r²SCAN+rVV10 run on YTiGe in I4/mmm finished: maximum local moment m_max = 0.98 μ_B, J_s = 0.34 T, absolute spin polarisation at the Fermi level = 40 %, energy of the lowest non-ferromagnetic order relative to the ferromagnetic state = 21 meV per magnetic atom
r2SCAN run on Sc4Bi3 in I-43d finished: maximum local moment m_max = 0.53 μ_B, J_s = 0.20 T, absolute spin polarisation at the Fermi level = 99 %, energy of the lowest non-ferromagnetic order relative to the ferromagnetic state = 49 meV per magnetic atom
r²SCAN+rVV10 run on Cs2Pd2Cd in R-3m finished: maximum local moment m_max = 0.01 μ_B, J_s = 0.02 T, absolute spin polarisation at the Fermi level = 13 %
r2SCAN run on CoSn3Ge8Te12 in P1 finished: maximum local moment m_max = 2.16 μ_B, J_s = 0.00 T, absolute spin polarisation at the Fermi level = 0.00 %, energy of the lowest non-ferromagnetic order relative to the ferromagnetic state = -8 meV per magnetic atom
r2SCAN run on Sr23PbNb4O32 in Cm finished: maximum local moment m_max = 0.41 μ_B, J_s = 0.00 T, energy of the lowest non-ferromagnetic order relative to the ferromagnetic state = -6 meV per magnetic atom
r2SCAN run on NiWO4 in Cmmm finished: maximum local moment m_max = 1.57 μ_B, J_s = 0.00 T, energy of the lowest non-ferromagnetic order relative to the ferromagnetic state = -43.1 meV per magnetic atom [experiment: NiWO4 (P2/c): ordered moment = 2.25 μB (for Ni, by neutron diffraction, on a single crystal)]
HSE06 run on Cu8Ti15SnO40 in P1 (remark: the magnetic order is undecided) finished: maximum local moment m_max = 0.76 μ_B, J_s = 0.00 T, energy of the lowest non-ferromagnetic order relative to the ferromagnetic state = -7 meV per magnetic atom
r2SCAN run on Fe6CoAl in P4/mmm finished: maximum local moment m_max = 2.81 μ_B, J_s = 2.15 T, absolute spin polarisation at the Fermi level = 22 %, energy of the lowest non-ferromagnetic order relative to the ferromagnetic state = 202 meV per magnetic atom
r2SCAN run on Fe2CoGe in Pmmn finished: maximum local moment m_max = 2.78 μ_B, J_s = 1.68 T, absolute spin polarisation at the Fermi level = 35 %, energy of the lowest non-ferromagnetic order relative to the ferromagnetic state = 54 meV per magnetic atom [experiment: Fe2CoGe (F-43m): saturation moment per atom = 1.35 μB (polycrystal, 5 K, SQUID magnetometry at 5 T)]
r2SCAN run on Fe6GaAl5 in C2/m finished: maximum local moment m_max = 2.42 μ_B, J_s = 0.00 T, absolute spin polarisation at the Fermi level = 0.00 %
r²SCANh run on Bi3Ge6MoO18 in P3 (remark: the magnetic order is undecided) finished: maximum local moment m_max = 1.58 μ_B, J_s = 0.09 T, energy of the lowest non-ferromagnetic order relative to the ferromagnetic state = 0.0 meV per magnetic atom
r2SCAN run on Bi4Al7CrO18 in P2 (remark: the magnetic order is undecided) finished: maximum local moment m_max = 2.38 μ_B, J_s = 0.10 T
HSEsol run on Ti4V7MoO28 in P1 finished: maximum local moment m_max = 0.63 μ_B, J_s = 0.02 T
r²SCAN+rVV10 run on CaRhBi2 in P4/nmm (remark: the magnetic order is undecided) finished: maximum local moment m_max = 0.33 μ_B, J_s = 0.04 T, absolute spin polarisation at the Fermi level = 12 %, energy of the lowest non-ferromagnetic order relative to the ferromagnetic state = 0.0 meV per magnetic atom
r2SCAN run on Tm2V2O7 in Fd-3m (remark: 4f moments left out) finished: maximum local moment m_max = 0.83 μ_B, J_s = 0.19 T, absolute spin polarisation at the Fermi level = 100 %, energy of the lowest non-ferromagnetic order relative to the ferromagnetic state = 10 meV per magnetic atom
r2SCAN run on TlSr7Mg16O24 in Fmmm finished: maximum local moment m_max = 0.20 μ_B, J_s = 0.00 T, energy of the lowest non-ferromagnetic order relative to the ferromagnetic state = -1 meV per magnetic atom